| Compound | Space group | Case | Functional | Remark | Result | measured |
|---|---|---|---|---|---|---|
| ZnGeSe2 | P3m1 | - | HSE06 hybrid DFT | - | theoretical band gap 1.6 eV | - |
| KNaZn2P2 | Pmma | - | r2SCAN meta-GGA | without LO-TO splitting | top optical phonon 361 cm-1 | - |
| monoclinic vanadium antimonate | Cc | - | r2SCAN meta-GGA | - | volume 12 Å³/atom | - |
| Sc2AlSi2 | P4/mbm | element: Al | r2SCAN meta-GGA | - | mean screening shift of Al 2p3/2 0.18 eV | - |
| AcNiSb | P63/mmc | compare: mixture | LDA against the same mixture | - | energy in LDA above the mixture of its competing phases -18 meV per atom | - |
| hexagonal KBaP | P6$_{3}$/mmc | - | PBEsol, at 300 K with vibrations | - | volume at 300 K with vibrations by PBEsol 30.92 Å³ per atom | - |
| matlockite-type yttrium oxychloride | - | - | HSE06, of the electrons alone, at long wavelengths | - | birefringence 0.063; refractive index 1.960 | - |
| GeAsTe | P3m1 | - | r2SCAN meta-GGA | - | energy of formation 0.2 eV/atom | - |
| hexagonal Nb$_{3}$AsI$_{6}$ | P$\bar{6}$ | - | r²SCAN+rVV10 | - | net moment 0.0 μB/atom | - |
| monoclinic CsHgScS$_{3}$ | P2$_{1}$/m | - | r²SCAN+rVV10 | - | net moment 0.0 μB/atom | - |
| rhombohedral MgSn$_{2}$WO$_{6}$ | R3m | - | HSE06 hybrid DFT | - | volume 13 Å³/atom | - |
| tetragonal mercuric fluoride | P$\bar{4}$2$_{1}$m | - | r²SCAN+D4 | - | net moment 0.0 μB/atom | - |
| monoclinic AgMgF$_{5}$ | P2$_{1}$/m | - | r²SCAN with independent particles and HSE06's gap, at long wavelengths | - | long-wave birefringence by independent particles 0.394; long-wave refractive index by independent particles 1.65 | - |
| tetragonal BaLa$_{2}$ZnO$_{5}$ | I4/mcm | - | r2SCAN meta-GGA | - | mean linear thermal expansion at 300 K in the full quasi-harmonic approximation by r2SCAN 15.2 10⁻⁶/K; share of the positive part of the expansion at 300 K that modes with a negative Grüneisen parameter cancel, by r2SCAN 0.0 % | - |
| KOH | Cmc21 | - | r²SCAN+rVV10 | - | density 2.35 g/cm³; energy above competing phases -185 meV/atom; cohesive energy 3.52 eV/atom | KOH (P21/m): cohesive energy 980.82 kJ/mol, or 3.3885 eV per atom (enthalpy of atomisation at 298.15 K); KOH (α, P21/m): density 2.12 g/cm³ (298 K) |
| Cu2Te | Fm-3m | - | r²SCAN+rVV10 | - | theoretical band gap 0.3 eV | Cu2Te (phase not stated): optical gap 1.08 eV |
| tetragonal AgInGeSe$_{4}$ | I$\bar{4}$ | - | r²SCAN+rVV10 | - | volume 26 Å³/atom | - |
| trigonal La$_{2}$GeI$_{2}$ | P$\bar{3}$m1 | - | r²SCAN+D4 | - | net moment 0.0 μB/atom | - |
| orthorhombic Mo$_{3}$B | Cmcm | - | DFT (PBEsol) | - | density 9.70 g/cm³; states at Fermi level 0.51 per eV per atom | - |
| trigonal TiBCl | P$\bar{3}$m1 | - | DFT (PBEsol) | - | energy of formation -1.4 eV/atom | - |
| ScZr5Sn2 | I4/mmm | - | r2SCAN meta-GGA | - | volume 22 Å³/atom | - |
| tetragonal Ti$_{2}$Nb$_{3}$Tc | P4/mmm | - | r2SCAN meta-GGA | - | energy of formation -0.2 eV/atom | - |
| tetragonal BaPt$_{2}$In$_{2}$ | I4/mmm | - | r²SCAN+rVV10 | - | share of sunlight that a flat surface absorbs 37 %; ratio of the second-greatest to the greatest of the three principal plasma energies 1; mean absorption of a small sphere in water from 400 to 700 nm 23.9 μm² per μm³ | - |
| monoclinic AsOBr | P2$_{1}$ | - | the Bethe-Salpeter equation (on r²SCAN's bands) | - | binding energy of the lowest singlet exciton by the Bethe-Salpeter equation 0.390 eV; height of the first bright exciton above the lowest singlet 0.000 meV; total oscillator strength of the first bright exciton 2.63 per nm³; best-polarised oscillator strength of the first bright exciton 7.9 per nm³; height of the lowest singlet exciton above the lowest triplet 326.9 meV | - |
| RbSeO2F | P31 | - | r2SCAN meta-GGA | - | energy of formation -1.7 eV/atom | - |
| monoclinic PdRuAs$_{2}$S$_{2}$ | P2$_{1}$ | - | r²SCAN+rVV10 | - | net moment 0.0 μB/atom | - |
| rhombohedral potassium tribromide | R$\bar{3}$m | - | r²SCAN+rVV10 | - | theoretical least direct gap 2.38 eV | - |
| cotunnite-type stannous chloride | - | - | r²SCAN+rVV10 | - | volume 29 Å³/atom | volume 26.49 Å³/atom (diffraction) |
| ThSnH | Cmcm | - | PBEsol with the coupling to phonons | - | Sommerfeld coefficient γ 7.01 mJ/(mol K²) | - |
| orthorhombic SbI$_{2}$F | Imm2 | - | rev-vdW-DF2 | - | energy of formation -1.0 eV/atom | - |
| tetragonal LaNiBN | P4/nmm | - | r2SCAN meta-GGA | - | plasma energy in r2SCAN 4.63 eV; resistivity at 300 K of a square wire 8 nm wide in r2SCAN 41.3 μΩ cm; phonon-limited resistivity at 77 K by Ziman's formula in r2SCAN 6.59 μΩ cm; rise of the phonon-limited resistivity with temperature at 300 K in r2SCAN 0.38 % per K; Drude lifetime of the electrons at 300 K 6.0 fs; ratio of the highest to the lowest resistivity by direction in r2SCAN 2.99 | - |
| rhombohedral Pb$_{3}$InSe$_{3}$Cl | R3m | - | r²SCAN+rVV10 | - | net moment 0.0 μB/atom | - |